Simulation summary

* B4TaV [No. 191], (2+2) SL: r²SCAN phonon-limited in-plane resistivity ρ_ab at 300 K 10.12 uOhm cm, phonon-limited resistivity along the c axis at 300 K 13.17 uOhm cm, dimensionless electron–phonon coupling λ_el-ph 0.512, electronic mean free path at T = 300 K 7.056 nm
* HgZn5Te6 [P3m1]: TASK calculated energy band gap 1.55 eV
* NaInSTe [Cc]: GGA-PBEsol K_0 23 GPa
* Pt8Cu [I4/mmm]: GGA-PBEsol average DOS within approximately ±0.2 eV of the Fermi level 1.288 states/eV per atom, G_H 85.67 GPa, isotropic Young's modulus in the Voigt–Reuss–Hill (VRH) scheme 232.9 GPa, C11 401.9 GPa, C12 192.2 GPa, C13 235.7 GPa
* Ge2SSe3 [No. 2], using the Hf2SSe3 cell parameters: rev-vdW-DF2 average DOS within approximately ±0.4 eV of the Fermi level 0.509 states/eV per atom
* Au2HgGeS2Te2 [C2]: r²SCAN directionally averaged hole effective mass (harmonic mean) 0.525 m0, G_H 5.90 GPa, isotropic Young's modulus in the Voigt–Reuss–Hill (VRH) scheme 16.04 GPa, VRH Poisson's ratio 0.358, v_L (polycrystal) 1.944 km/s
* Nb [Im-3m], -0.75% uniaxial strain along [001]: BLYP cell volume per atom 18.7 Å^3/atom; vs expt.: unstrained Nb (Im-3m): volume 18.07 Å³/atom (diffraction)
* Si2Se3 [R-3m]: vdW-DF-cx (remark: doubtful: it includes the strain energy of another functional's geometry) formation energy from the elements -0.24 eV atom⁻¹
* Cd2Pb2SeTe3 [No. 160]: LDA effective mass of electrons 0.52 m0
* HfMgN2 [No. 166], at a pressure of 2.5 GPa: r²SCAN volume change -1.204 %
* Mg5PdSn [No. 123]: PET-OMat-S (machine-learned potential) formation energy from the elements -0.32 eV atom⁻¹
* LiPSe4Zn [No. 82], using the LiZnPS4 cell parameters: HSE calculated minimum direct energy gap 2.881 eV
* AlNbNiRu [No. 119], at a pressure of 4 GPa: LDA calculated energy band gap 0.00 eV
* Cu3In3Pd2 [No. 189]: HSE cell volume per atom 16.8 Å^3/atom
* AlIn3O6 [No. 146]: r2SCAN+rVV10 cell volume per atom 11.4 Å^3/atom
* CdHg2MgSe4 [No. 8]: HSE calculated minimum direct energy gap 0.868 eV